RPBE run on Cr3S4, sheet, on the lattice of Cr3Se4 finished: D(E) averaged from about 0.2 eV below to about 0.2 eV above E_F = 0.499 states/eV per atom, spin polarization around the Fermi energy = 98.84 %, largest on-site spin moment = 3.489 Bohr magnetons
HSEsol run on ScAlN2 [R-3m] finished: calculated E_gap = 1.9 eV
PW91 run on MgBi2O5 [Cmcm, no. 63] finished: D(E) averaged from about 0.4 eV below to about 0.4 eV above E_F = 0.371 states/eV per atom
rSCAN run on RbSrFe4As4 [C2/m, no. 12], constrained to the KSrFe4As4 lattice finished: D(E) averaged from about 0.2 eV below to about 0.2 eV above E_F = 0.630 states/eV per atom, spin polarization around the Fermi energy = -13.85 %, largest on-site spin moment = 2.279 Bohr magnetons
DFT-PBE run on lead telluride [Fm-3m, no. 225], P = 4 GPa finished: aggregate compressional wave velocity V_P = 3.327 km s⁻¹, transverse sound velocity v_t of the polycrystalline aggregate = 1.847 km s⁻¹, θ_D from the mean sound velocity = 192.3 K; vs observed: PbTe (Fm-3m) at ambient pressure: transverse speed of sound 1610 m/s, or 1.61 km/s (300 K, ultrasonic pulse-echo), Debye temperature 130 K (calorimetric, average over 20-260 K); PbTe (NaCl type, Fm-3m) at ambient pressure: longitudinal speed of sound 2900 m/s
EAM (force field) run on NiAu [R-3m, no. 166], -1% isotropic strain within the (0001) plane finished: strain energy E_s = 1.965 meV/atom, mean in-plane stress (negative in compression) = -2.248 GPa
DFT (LDA) run on B2NAs [P-6m2, no. 187] finished: formation energy from the elements = 0.6 eV per atom
DFT-HSE06 run on Ga4Ge [R-3m, no. 166] finished: calculated E_g (direct) = 0.908 eV
SevenNet-0 (machine-learned potential) run on HfNbTa2Mo4 [P4/mmm, no. 123] (remark: without LO-TO splitting) finished: highest-frequency Γ mode without LO–TO splitting = 172 1/cm
optB88-vdW run on CuCd [Pm-3m, no. 221], constrained to the CuZn lattice (remark: without LO-TO splitting) finished: highest-frequency Γ mode without LO–TO splitting = 260 1/cm
rigid-ion Morse (force field) run on alpha-lithium oxide, +3.6% isotropic strain within the (110) plane (remark: without LO-TO splitting) finished: highest-frequency Γ mode without LO–TO splitting = 531 1/cm; vs observed: unstrained Li2O (antifluorite, Fm-3m): highest zone-centre phonon 520 cm⁻¹ (powder, Raman spectroscopy)
DFT (LDA) run on InPbTe [R-3m, no. 166], P = 4.5 GPa finished: volume per atom = 32 A^3/atom